Crystal & Symmetry & System & experiment & Theory & Remark & Result \\
\hline
magnesium zinc oxide (MgZnO₂) & #166 & +2% [0001] uniaxial strain & - & LDA & - & average high-frequency dielectric constant 4.193; direction-averaged n(0) 2.048; Δn (ne − no) -0.023 \\
Cr3TlB4 & Pmmm & - & - & LDA & - & D(E) averaged from about 0.2 eV below to about 0.2 eV above EF 0.668 states/eV per atom; spin polarisation in the vicinity of the Fermi level 0.38 %; max. atomic spin moment ms 0.280 Bohr magnetons \\
cadmium magnesium tin oxide (Cd₃MgSn₂O₈) & #6 & +2% (100) biaxial strain & - & PBEsol & - & average volume per atom 12.6 Å³/atom \\
trigonal LaSc₃B₄O₁₂ & - & - & - & LDA & doubtful: it includes the strain energy of another functional's geometry & formation energy -3.39 eV per atom \\
intermetallic VZr & #221 & uniaxial strain ∥ [001]: +2.4%, transverse dimensions constant & - & PBE & - & D(E) averaged from about 0.4 eV below to about 0.4 eV above EF 1.107 states/eV per atom; max. atomic spin moment ms 2.728 Bohr magnetons \\
Zr₂SiPb & #31 & - & - & r2SCAN & - & calculated bandgap energy 0.00 eV \\
Ga₇P₄As₂Sb & #160 & +1.5% [0001] uniaxial strain & - & PBE & - & average strain perpendicular to the loading direction -0.256 % \\
calcium cadmium mercury sulfide (CaCdHg₆S₈) & #111 & P = 2 GPa & - & PBEsol & - & calculated lowest direct band-gap energy E_dir 0.406 eV \\
Nb2SeTe3 & - & sheet, +1.6% uniaxial strain along a shortest lattice vector, other dimensions held & - & PBEsol & - & workfunction 5.16 eV \\
calcium gold zirconium selenide (CaAu₂ZrSe₄) & #44 & with the lattice vectors of PbAu₂ZrSe₄ & - & PBE & - & average nearest-neighbour interatomic distance 2.669 Å; mean distance between the calcium site and the 5 closest atoms 2.932 Å \\
Co2NiSi6 & P-3m1 & at 8 GPa & - & r2SCAN & - & average volume per atom 12.1 Å³/atom \\
fcc Co & - & +0.5% [111] uniaxial strain & Co (cubic close-packed (fcc), nanocrystalline, Fm-3m): ordered moment 1.8 μB (film, 21.6 nm, for Co, 300 K, SQUID magnetometry) & PW91 & - & D(E) averaged from about 0.2 eV below to about 0.2 eV above EF 1.189 states/eV per atom; Fermi-surface average of vF 3.692 10⁵ m/s; spin polarisation in the vicinity of the Fermi level -74.09 %; max. atomic spin moment ms 1.717 Bohr magnetons \\
antiperovskite Ca₃SnO & #221 & uniaxial strain ∥ [001]: +2.25%, transverse dimensions constant & - & PBE & - & average nearest-neighbour interatomic distance 2.636 Å; shortest O–X distance (X in the first shell) 2.424 Å; longest O bond length in the first coordination shell 2.479 Å \\
Cu2SnS3 & Cc & - & volume 20.11 Å³/atom (diffraction) & r2SCAN & - & average volume per atom 20.0 Å³/atom \\
tin oxide (SnO) & - & atomically thin sheet & - & PBEsol & - & conduction band minimum below the vacuum level 2.52 eV \\
Zn2SSe & P3m1 & - & - & PBE & - & lowest q = 0 optical phonon frequency ν_opt (minus sign if imaginary) 60.75 cm-1 \\